compound	symmetry	case	theory	remark	top zone-centre optical mode [cm⁻¹]	expt.
FeCo2Pt	Fm-3m	-	PET-OMat-S (machine-learned potential)	without LO-TO splitting	192	-
GaInPAs	R3m, rhombohedral	-	LDA	without LO-TO splitting	350	-
ZrSSe	P3m1, trigonal	-	rVV10	without LO-TO splitting	296	-
Mg2LaTe3F	P-6m2	+2.4% biaxial strain in the (0001) plane	PBEsol	without LO-TO splitting	273	-
lanthanum lutetium oxide	P3m1, trigonal	-	PBE	without LO-TO splitting	513	-
Al2Ru	P-3m1, trigonal	-	SevenNet-0 (machine-learned potential)	without LO-TO splitting	418	-
TlScGe	F-43m, cubic	-	PBE	without LO-TO splitting	154	-
silver sulphide	Cmcm, orthorhombic	-0.5% biaxial strain in the (001) plane	RPBE	without LO-TO splitting	282	-
CdMgNF	P3m1, trigonal	at 3 GPa	LDA	doubtful; without LO-TO splitting	580	-
cubic Laves phase Ni2La	-	+1.5% biaxial strain in the (111) plane	r2SCAN	without LO-TO splitting	210	-
Al2AsSb	R3m, rhombohedral	-	PBE+D3(BJ)	without LO-TO splitting	361	-
WSnO5	I4mm, tetragonal	-	PET-OMat-S (machine-learned potential)	without LO-TO splitting	985	-
hcp Sc	P63/mmc	at 3 GPa	MACE-MPA-0 (machine-learned potential)	without LO-TO splitting	241	Sc (P63/mmc) at ambient pressure: highest zone-centre phonon = 230.5 cm⁻¹ (inelastic neutron scattering)
TiZrSr2O6	P4/mmm, tetragonal	-	SevenNet-0 (machine-learned potential)	without LO-TO splitting	745	-
Li2MgPb	P63/mmc	-	MACE-MPA-0 (machine-learned potential)	without LO-TO splitting	352	-
PbRbI2Br	P4/mmm, tetragonal	at 4 GPa	PBEsol	without LO-TO splitting	173	-